When trigonal Cu2 O2 Pb1 S2 Sr1 (P3m1) is calculated with r2SCAN+rVV10, the volume per atom is 18.0 Å^3/atom.

We ran r2SCAN meta-GGA on Co2PdPt5 (I4/mmm) (+2.4% uniaxial strain along [001]) and found that its volume per atom is 14.6 Å^3/atom.

We ran spline MEAM (force field) on α-Ti (P63/mmc) (uniaxially strained by +1% along [0001]) and found that its volume per atom is 17.5 Å^3/atom. Experiment gives unstrained Ti (P63/mmc) a volume of 17.66 Å³/atom (diffraction).

When cubic perovskite CsCaBr3 (uniaxially strained by +1% along [001]) is calculated with AM05, the volume per atom is 37.5 Å^3/atom.

We ran CHGNet 0.3.0 (machine-learned potential) on monoclinic silver aluminum gallium oxide Ag3AlGa2O6 (C2/m) (uniaxially strained by -1% along [001]) and found that its volume per atom is 12.1 Å^3/atom.

When Na2Li2SnO4 (C2/m) (-1.5% uniaxial strain along [100]) is calculated with SevenNet-0 (machine-learned potential), the volume per atom is 12.3 Å^3/atom.

When monoclinic palladium selenide PdSe2 (P21/c) (-1% biaxial strain parallel to (001)) is calculated with rVV10, the volume per atom is 22.8 Å^3/atom. Experimentally, unstrained PdSe2 (Pbca) has a volume of 21.20 Å³/atom (diffraction).

We ran r2SCAN+rVV10 on rhombohedral cadmium zinc oxide CdZn4O5 (R3m) (+3% biaxial strain parallel to (0001)) and found that its volume per atom is 12.9 Å^3/atom.

When monoclinic lanthanum tantalum oxide LaTaO4 (C2/m) is calculated with PET-OMat-S+D3(BJ) (machine-learned potential), the volume per atom is 16.8 Å^3/atom. Measurements on LaTaO4 (Cmc21) find a volume of 13.61 Å³/atom (diffraction).

We ran r2SCAN meta-GGA on CuAl3 (C2/m) and found that its volume per atom is 14.7 Å^3/atom.

When Sc3NiCu2 (Cmmm) (at 8 GPa) is calculated with GGA-PBEsol, the volume per atom is 15.0 Å^3/atom.

When cubic intermetallic MgZrRhAl (F-43m) is calculated with GGA-PBEsol, the volume per atom is 16.4 Å^3/atom.

When tetragonal titanium tin oxide TiSnO4 (I-4m2) is calculated with r2SCAN meta-GGA, the volume per atom is 12.7 Å^3/atom.

We ran SevenNet-0 (machine-learned potential) on orthorhombic intermetallic Ca2La2Zn (Cmcm) and found that its volume per atom is 34.0 Å^3/atom.

When trigonal As3 In4 N1 (P3m1) (at 3 gigapascals) is calculated with HSE06 hybrid DFT, the volume per atom is 24.0 Å^3/atom.

When hexagonal intermetallic Zr4InAl (P-6m2) is calculated with HSE12, the volume per atom is 21.4 Å^3/atom.

When PbAl2ZrO6 (P-3m1) is calculated with TM, the volume per atom is 12.2 Å^3/atom.

When Cu3TaS4 (P-43m) is calculated with revTPSS, the volume per atom is 18.6 Å^3/atom.

When rhombohedral Cd2 S1 Se1 (R3m) (-3% biaxial strain parallel to (0001)) is calculated with PET-OMat-S (machine-learned potential), the volume per atom is 27.0 Å^3/atom.

When trigonal C1 N4 Nb4 Ta1 (P3m1) is calculated with MACE-MPA-0 (machine-learned potential), the volume per atom is 11.1 Å^3/atom.

When rhombohedral Al1 As6 In6 Sb1 (R3m) is calculated with PBEsol0, the volume per atom is 27.6 Å^3/atom.

We ran GGA-PBEsol on monoclinic Se1 Sr5 Te4 (C2/m) and found that its volume per atom is 34.7 Å^3/atom.

When Ni3Sn (I4/mmm) is calculated with r2SCAN+rVV10, the volume per atom is 12.4 Å^3/atom. Measurements on Ni3Sn (Fm-3m) find a volume of 13.37 Å³/atom (diffraction).

When triclinic Cd1 Mg2 S2 Se4 Zn3 (P1) (-4.5% biaxial strain parallel to (100)) is calculated with HSE06 hybrid DFT, the volume per atom is 22.6 Å^3/atom.